Task: estimate the PBEsol result for beta-Fe2PO5 (-1% uniaxial strain along [110]).
Answer: atomic volume 11 A^3/atom
Measurements on unstrained Fe2PO5 (I41/amd) find a volume of 11.08 Å³/atom (293 K, diffraction).

Task: estimate the PET-OMat-S (machine-learned potential) result for CuPt-ordered In0.5Ga0.5As (+1.2% biaxial strain in the (0001) plane).
Answer: minimum optical phonon frequency ω_min at the Γ point (imaginary modes negative) 42.74 1/cm

Task: estimate the LDA result for Ba2TiTaO6 (space group P4/mmm).
Answer: formation energy from the elements -3.4 eV per atom

Task: estimate the PBE+D3(BJ) result for PtS2 (space group P63mc).
Answer: lattice constant a 3.552 Å, lattice parameter c 10.16 Å, volumetric mass density 7.750 g/cm³, average nearest-neighbor distance ⟨dNN⟩ 2.388 Å and shortest Pt–X distance (X any atom) 2.387 Å
Experimentally, PtS2 (hexagonal, P-3m1) has a density of 7.85 g/cm³ (298 K).

Task: estimate the PET-MAD-S 1.6 (machine-learned potential) result for Ti2Ni (space group Fd-3m) (+2.4% uniaxial strain along [001], other dimensions held).
Answer: strain-induced change in total energy 4.194 meV/atom and uniaxial stress (+ tensile, − compressive) 3.769 GPa

Task: estimate the PET-OMAD-S (machine-learned potential) result for HfTa7N8 (space group Cmmm).
Answer: atomic volume 11 A^3/atom

Q: What does LDA give for MgZn2S3 (space group P3m1)?
A: The formation energy from the elements is -1.0 eV per atom.

Task: estimate the LDA (VWN) result for Ge2SbGaTe5 (space group P3m1) (P3m1 order with 10% unlike pairs).
Answer: DOS within ~0.4 eV of EF 0.354 states/eV per atom

Q: What does PBE give for NaAlO2 (space group R3m) (at 4.5 GPa)?
A: The atomic volume is 10 A^3/atom.

Q: What does PBEsol give for Fe5Rh4Cu (space group P4/m)?
A: The DOS within ~0.2 eV of EF is 0.982 states/eV per atom, the spin polarization P close to the Fermi level is -76.32 % and the largest local magnetic moment (spin contribution) is 3.184 Bohr magnetons.

Task: estimate the PET-OMat-S (machine-learned potential) result for LiAgIn2S4 (space group I-4).
Answer: minimum optical phonon frequency ω_min at the Γ point (imaginary modes negative) 50.61 1/cm

Q: What does PBEsol give for ordered In0.25Al0.75As (space group Cm) (+2% uniaxial strain along [001])?
A: The lattice constant a is 13.49 Å, the b lattice parameter is 4.060 Å, the lattice parameter c is 7.217 Å, the volumetric mass density is 4.225 g/cm³, the average nearest-neighbor distance ⟨dNN⟩ is 2.479 Å and the distance from indium to the closest atom in its first coordination shell is 2.597 Å.

Q: What does PBEsol give for ordered TiSi0.5Ge0.5 (space group P2/m) (-3.6% uniaxial strain along [100], other dimensions held) (remark: doubtful)?
A: The avg. Fermi velocity vF is 3.653 10⁵ m/s.

Task: estimate the PBEsol result for T′-La2CuO4 (space group I4/mmm) (+1.2% uniaxial strain along [110]).
Answer: strain-induced change in total energy 1.454 meV/atom

Q: What does MACE-MPA-0 (machine-learned potential) give for GaBNAs (space group P3m1)?
A: The minimum optical phonon frequency ω_min at the Γ point (imaginary modes negative) is 102.2 1/cm.

Task: estimate the PET-OMAD-S (machine-learned potential) result for HfZr2N3 (space group P-6m2).
Answer: formation energy from the elements -1.9 eV per atom

Q: What does PBE give for BaAl2ZrO6 (space group R32) (at 1.5 GPa)?
A: The conduction-band effective mass is 1.17 m_0.

Q: What does PBEsol give for ordered Hf0.5Zr0.5C (space group P4/mmm)?
A: The B0 is 245 GPa.

Q: What does PBEsol give for ordered CuZnAs0.25P0.75 (space group P-43m) (+3% biaxial strain in the (001) plane)?
A: The DOS within ~0.4 eV of EF is 0.112 states/eV per atom.

Task: estimate the r²SCAN result for corundum-type Mg4Ta2O9 (+2.4% biaxial strain in the (11-20) plane, other dimensions held).
Answer: conduction-band effective mass 1.40 m_0

Q: What does PBE give for Ti3WNi2Al6 (space group P2/m)?
A: The formation energy from the elements is -0.4 eV per atom.

Q: What does PBEsol give for 10H-ZnS (space group P63mc) (-1% uniaxial strain along [1-100])?
A: The mh* (harmonic average over directions) is 0.400 m_0, the strain-induced change in total energy is 0.672 meV/atom and the uniaxial stress (+ tensile, − compressive) is -0.932 GPa.
In the lab, unstrained ZnS (phase not stated) shows a hole mass of 0.58 m_e.

Task: estimate the SCAN result for Hf4Ti3N7 (space group C2/m) (+1% uniaxial strain along [010]).
Answer: DOS within ~0.4 eV of EF 0.371 states/eV per atom

Q: What does r²SCAN give for AlGa4As5 (space group I-4)?
A: The atomic volume is 23 A^3/atom.

Task: estimate the HSE06@PBE result for alpha-Li3N (-1% biaxial strain in the (0001) plane).
Answer: calculated smallest valence-to-conduction band gap at the same k-point 2.325 eV

Task: estimate the PBEsol result for HfVSe4 (space group Pc) (-0.75% biaxial strain in the (001) plane).
Answer: DOS within ~0.4 eV of EF 0.441 states/eV per atom, spin polarization P close to the Fermi level 69.43 %, largest local magnetic moment (spin contribution) 1.300 Bohr magnetons, strain-induced change in total energy 1.021 meV/atom and mean in-plane normal stress in the tension-positive convention -0.981 GPa

Q: What does PBEsol give for HfTiVN3 (space group P-3m1) (P-3m1 order with 0% unlike pairs)?
A: The formation energy from the elements is -1.7 eV per atom.

Task: estimate the PBE+D3(BJ) result for InGaAsP (space group Pmm2) (remark: doubtful: it includes the strain energy of another functional's geometry).
Answer: formation energy from the elements -0.2 eV per atom

Q: What does LAK give for VAl (space group P-6m2)?
A: The formation energy from the elements is -0.3 eV per atom.

Q: What does PBEsol give for ScN (space group P63/mmc) (started as NiAs type)?
A: The total energy with respect to the NaCl-type structure is 350.5 meV/atom.

Q: What does PBEsol give for InAl5N5Sb (space group P3m1) (+2% biaxial strain in the (0001) plane)?
A: The relative change in the (0001) interplanar spacing is -1.479 %.

Task: estimate the PET-OMat-S (machine-learned potential) result for MnPtNi2 (space group Pmmm) (+0.5% uniaxial strain along [001]).
Answer: atomic volume 13 A^3/atom